Computed values

Formula, Space group, Case, Theory, Remark, Result, lab value
ordered W₀.₅Mo₀.₅Se₂, C2/m, "sheet, 2 layers", r2SCAN+D3(BJ), -, calculated E_g 1.38 eV, "W0.5Mo0.5Se2 (monolayer, P63/mmc): optical gap 1.65 eV (monolayer, 12 K, photoluminescence)"
indium metal, P6₃/mmc, "(101̄0) slab, 11.4 Å film", r²SCAN, doubtful: it includes the strain energy of another functional's geometry, surface energy γ 0.33 J/m2, "In (phase not stated): mean surface energy 0.674 J/m² (high temperature, printed temperature unit doubtful)"
WGeSi, I4mm, "(110) slab, 7.0 Å film", PBE, -, vacuum work function 4.32 eV, -
SnZrSSe₃, Cm, "sheet, 1 layer", PBE+D3(BJ), -, cleavage energy E_cl 0.37 J/m2, -
A15 PbNb₃, -, -, WC, -, electronic DOS in a window of about ±0.4 eV centered on the Fermi energy 1.180 states/eV per atom, -
Mo4S3Te5, -, "As substituting for Te (site 2 of 5) in a sheet, 10% As", r²SCAN, doubtful, vacuum work function 5.12 eV, -
Pd, Fm-3m, -, vdW-DF-cx, -, electronic DOS in a window of about ±0.2 eV centered on the Fermi energy 2.126 states/eV per atom; mean Fermi velocity ⟨v_F⟩ 2.856 10⁵ m/s, -
wurtzite carborundum, -, -, PET-OMAD-S (machine-learned potential), -, V/N 10.4 Å^3/atom, volume 10.34 Å³/atom (diffraction)
V₂CSi, R3̄m, "(112̄0) slab, 4.3 Å film", PET-OMAD-S (machine-learned potential), -, surface energy γ 2.66 J/m2, -
CuCaP, P6₃/mmc, "(112̄0) slab, 8.0 Å film", LDA, -, IP 3.89 eV, -
ordered W₀.₅Mo₀.₅CS, Cm, "(010) slab, 5.6 Å film", LDA, -, electronic DOS in a window of about ±0.2 eV centered on the Fermi energy 0.476 states/eV per atom, -
ordered In₀.₇₅Ga₀.₂₅N, Cm, "(010) slab, 8.7 Å film", r²SCAN, doubtful: it includes the strain energy of another functional's geometry, surface energy γ 1.46 J/m2, -